Mg₂HgZn₂O₅ in R3m by MACE-MPA-0 (machine-learned potential) => volume 13.3 Å3/atom
YSc₄In₂N₇ in R3m by PET-OMAD-S (machine-learned potential) => volume 12.0 Å3/atom
Pt₂S₂SeTe in Cm by optB88-vdW => volume 21.1 Å3/atom
Cd₅S₄Se in R3m, at 6 GPa by vdW-DF-C09 => volume 23.7 Å3/atom
BST50 in P4/mmm by r2SCAN => volume 12.4 Å3/atom
chalcopyrite CdGeP2 in I-42d by PBE => volume 23.1 Å3/atom [measured: volume = 22.15 Å³/atom (diffraction)]
FeSi-type cobalt monogermanide by RPBE => volume 12.8 Å3/atom
LaYS3 in P3m1, -0.5% uniaxial strain along [11-20] by LDA => volume 23.5 Å3/atom
antifluorite potassium sulphide by PET-OMat-S (machine-learned potential) => volume 34.7 Å3/atom [measured: volume = 33.65 Å³/atom (diffraction)]
aluminium phosphide in P6̄m2 by PBEsol => volume 16.5 Å3/atom
Ru2NbVN4 in Cm, +1.2% biaxial strain in the (001) plane by r2SCAN => volume 10.0 Å3/atom
TaNbN2 in Pmm2, +3% biaxial strain in the (001) plane by PBE => volume 11.4 Å3/atom
TaPtAl₂ in Pmc2₁, -2% uniaxial strain along [001] by PBEsol => volume 15.5 Å3/atom
SiSn in P3m1 by PBEsol => volume 26.7 Å3/atom
Cu3AsP2Cl2 in Fmm2, at 3 GPa by PBE => volume 19.6 Å3/atom
cubic mercury(II) fluoride by PBE => volume 15.0 Å3/atom [measured: volume = 14.17 Å³/atom (diffraction)]